DFT results

HSE06+D3(BJ) gives trigonal GeP2O6F2 (P-3) a calculated band gap of 7.3 eV.
BEEF-vdW predicts that orthorhombic CuMnSc2Si4 (Amm2) (under biaxial strain of -1.2% in the (001) plane) has a volume of 14 Å³ per atom.
HSE06 predicts that orthorhombic PdCs2O2 (Immm) (lattice parameters set to Rb2PdO2 values) has a calculated smallest direct gap of 3.023 eV.
PBEsol predicts that tetragonal TiZrSi2Se2 (P4mm) has a bulk modulus of 120 GPa.
EAM (force field) gives tetragonal Au8Ni (I4/mmm) ([100] axis strained uniaxially by -2%) a volume of 16 Å³ per atom.
HSE06 gives orthorhombic Ga2InScSe6 (Imm2) a volume of 25 Å³ per atom.
LDA gives CaSe2 (C2/c) (remark: doubtful: it includes the strain energy of another functional's geometry) an energy of formation of -1.3 eV per atom.
HSE06 gives rhombohedral RuLa2SrO6 (R-3) a largest spin moment on one atom of 1.636 μB.
r2SCAN-L gives SnPt3Te8 (P2/m) (remark: doubtful: it includes the strain energy of another functional's geometry) an energy relative to the P-3m1 order of 3.075 meV/atom.
SCAN predicts that tetragonal Sn2LaKO6 (P4/mmm) ([100] axis strained uniaxially by +2.4%) (remark: doubtful) has a hole mass (harmonic mean over directions) of 1.805 m_e.
TASK gives hexagonal SrO (P63/mmc) (under biaxial strain of -1% in the (11-20) plane) a median energy of the optical transitions of 10.77 eV.
EAM (force field) predicts that rhombohedral AlMo4W2Ti (R3m) (R3m chemical order, 50% hetero-pairs) has a volume of 16 Å³ per atom.
PET-OMat-S (machine-learned potential) gives monoclinic Rb2GeCl4 (C2/m) a shear modulus (Hill average) of 8.70 GPa, a Young's modulus (Hill average) of 22.13 GPa, a Poisson's ratio (Hill average) of 0.273, a longitudinal speed of sound in a polycrystal of 3.069 km/s, a transverse speed of sound in a polycrystal of 1.716 km/s and an elastic Debye temperature of 181.1 K.
LDA gives cubic NbHfCaNaO6 (F-43m) (remark: doubtful: it includes the strain energy of another functional's geometry) an energy of formation of -3.2 eV per atom.
LDA gives Sr2HgSn (P4/mmm) (P4/mmm order with 67% unlike pairs) a density of states within about 0.4 eV of the Fermi level of 0.433 states/eV per atom.
HSE06 gives tetragonal Y4CGa2 (I4/mmm) (lattice parameters set to Y4CSn2 values) a calculated band gap of 0.0 eV.
r2SCAN predicts that Fe2Co5 (Immm) has a net moment of 2.0 μB per atom.
r2SCAN-L predicts that WMn2Ge (P4/mmm) (+1.5% biaxial strain in the (001) plane) has a calculated band gap of 0.0 eV.
N12 gives Pb3Hg3SeTe5 (Cm) a mean electron mass of 0.29 electron masses.
HSEsol predicts that tetragonal In4Ti5Ge (P4/mmm) has a calculated band gap of 0.0 eV.
PBEsol predicts that tetragonal MoTaN (P4/nmm) ([001] axis strained uniaxially by +2%) has a volume of 12 Å³ per atom. As measured, unstrained MoTaN (P4/nmm) has a volume of 12.34 Å³/atom (diffraction).
HSE06 gives tetragonal CuPbSeF (P4/nmm) (remark: doubtful) a mean electron mass of 0.53 electron masses.
MACE-MPA-0 (machine-learned potential) gives orthorhombic Fe4TaHf2Ge4 (Immm) (remark: without LO-TO splitting) a top optical phonon of 294 cm⁻¹.
WC predicts that rhombohedral ZnMgSeTe (R3m) has a hole mass (harmonic mean over directions) of 0.282 m_e.